[HSE06+D3(BJ)] trigonal NbMo₃Se₇Te (#156): density of states within about 0.4 eV of the Fermi level = 0.199 states/eV per atom
[DFT-LDA] hexagonal Hf₃NbC₂Si₂ (#187): density of states within about 0.4 eV of the Fermi level = 0.393 states/eV per atom
[DFT (r2SCAN)] orthorhombic Nb₁₁Ta (#65): density = 9.234 g/cm³, mean distance to the nearest neighbour = 2.851 Å, lattice constant a = 4.674 Å, lattice constant b = 14.03 Å, lattice constant c = 6.597 Å, mean distance from the Ta site to its 8 nearest neighbours = 2.868 Å
[DFT (r2SCAN)] orthorhombic InCuO (#67), P = 7.5 GPa: density of states within about 0.2 eV of the Fermi level = 0.148 states/eV per atom
[DFT (r2SCAN)] monoclinic Sn₇S₂Se₂Te₃ (#12), +3% uniaxial strain parallel to [100]: energy relative to the unstrained cell = 4.962 meV/atom, uniaxial stress, positive in tension = 1.799 GPa
[PET-OMAD-S (machine-learned potential)] orthorhombic Y₂ScGaN₄ (#65), fixed Y₂ScInN₄ cell: shear modulus (Hill average) = 74.38 GPa, Young's modulus (Hill average) = 189.6 GPa, Poisson's ratio (Hill average) = 0.275, longitudinal speed of sound in a polycrystal = 6.598 km/s, transverse speed of sound in a polycrystal = 3.678 km/s, elastic Debye temperature = 516.5 K
[r2SCAN+D3(BJ)] triclinic C₈H₇ClO₂Ru (#2), P = 4 GPa: volume = 9.4 Å³/atom
[DFT (PBEsol)] monoclinic HfZrTi₂Ni₄Si₄ (#8), +1.6% uniaxial strain parallel to [100]: volume = 14.3 Å³/atom
[DFT (r2SCAN)] ReSnTeS2Se (Cm), -3% biaxial strain in the (010) plane: longest distance from S to its first shell of neighbours = 2.585 Å, strain normal to the (010) plane = 1.067 %
[SevenNet-l3i5 (machine-learned potential)] cubic UTi₂ (#227): volume = 20.1 Å³/atom
[DFT (r2SCAN)] monoclinic AgHSe (#9) (remark: doubtful: it relaxed to a cell whose proportions differ from the given one's by over 8%): formation energy = -0.06 eV/atom
[PET-OMat-S (machine-learned potential)] orthorhombic Rh₂Ni₃ (#71) (remark: without LO-TO splitting): highest zone-center phonon = 244 cm-1
[MVS] orthorhombic Y₃Sc₂GaN₆ (#25), fixed Y₃Sc₂InN₆ cell: calculated band gap = 0.93 eV
[MACE-MPA-0 (machine-learned potential)] tetragonal Nd₂MnIr₄As₃ (#115): shear modulus (Hill average) = 46.53 GPa, Young's modulus (Hill average) = 126.2 GPa, elastic constant C11 = 217.6 GPa, elastic constant C12 = 107.9 GPa, elastic constant C13 = 120.3 GPa, elastic constant C33 = 180.9 GPa
[r2SCAN+D3(BJ)] tetragonal LiAgGa₂Se₄ (#82): formation energy = -0.79 eV/atom
[DFT-LDA] monoclinic CuHgInTe₃ (#8) (remark: without LO-TO splitting): highest zone-center phonon = 194 cm-1
[evGW0@r2SCAN] monoclinic Ag₂HgSiS₃Se (#8): calculated band gap = 1.34 eV
[DFT (PBEsol)] rhombohedral AlN (#160): volume = 10.5 Å³/atom [measured: AlN (P63mc): volume = 10.43 Å³/atom (diffraction)]
[DFT (r2SCAN)] monoclinic Sc₄AsTeSeS (#10), fixed Sc₄SbTeSeS cell: mean distance to the nearest neighbour = 2.716 Å, mean distance from the As site to its 6 nearest neighbours = 2.744 Å
[PET-OMAD-S (machine-learned potential)] monoclinic BiSbSeTe₂ (#5), P = 1 GPa: volume = 29.0 Å³/atom
[PET-OMat-S (machine-learned potential)] tetragonal CsO2 (I4/mmm), -1.2% biaxial strain in the (001) plane: lowest optical phonon at the zone centre (negative if imaginary) = 113.0 cm⁻¹
[SevenNet-0 (machine-learned potential)] tetragonal Ti₄CoAu (#123): lowest optical phonon at the zone centre (negative if imaginary) = 67.09 cm⁻¹
[TM] hexagonal TaNiGa (#189), ε_biax = +1% in the (0001) plane: calculated band gap = 0.00 eV
[DFT (PBEsol)] rhombohedral Cd₄Pb₃S₆Se (#160), fixed Cd₄Hg₃S₆Se cell: electron effective mass = 0.31 m_e
[DFT (PBEsol)] Pb6SSeTe4 (Cm): volume = 31.2 Å³/atom
[MACE-MPA-0 (machine-learned potential)] tetragonal ordered Mg₀.₂₅Zn₀.₇₅Pd (#123) (remark: without LO-TO splitting): highest zone-center phonon = 263 cm-1
[PET-OMat-S (machine-learned potential)] tetragonal Cr₃Co₄ (#139) (remark: doubtful: it relaxed to a cell whose proportions differ from the given one's by over 8%): elastic constant C11 = 191.0 GPa, elastic constant C12 = 203.2 GPa, elastic constant C13 = 134.7 GPa, elastic constant C33 = 232.8 GPa, elastic constant C44 = 32.94 GPa
[DFT (PBEsol)] tetragonal SnCd₂S₂Se (#107): volume = 21.9 Å³/atom
[DFT (r2SCAN)] tetragonal ScRuZn₅ (#123): density of states within about 0.2 eV of the Fermi level = 0.555 states/eV per atom
[WC] MnF3 (C2/c), spins parallel: density of states within about 0.4 eV of the Fermi level = 0.145 states/eV per atom, spin polarisation near the Fermi level = 99.50 %, largest spin moment on one atom = 3.489 μB [measured: MnF3 (monoclinic, C2/c): ordered moment = 4 μB (for Mn, 4.2 K)]
[DFT (r2SCAN)] orthorhombic NiGe₂ (#64), (010) biaxial strain, ε_∥ = +2%, ε_⊥ = 0: mean distance to the nearest neighbour = 2.516 Å, shortest distance from Ge to its first shell of neighbours = 2.512 Å, longest distance from Ge to its first shell of neighbours = 3.117 Å
[DFT (PBEsol)] CrNi4Au3 (I4/mmm): density = 13.91 g/cm³, mean distance to the nearest neighbour = 2.589 Å, lattice constant a = 3.842 Å, lattice constant c = 14.20 Å, mean distance from the Ni site to its 12 nearest neighbours = 2.650 Å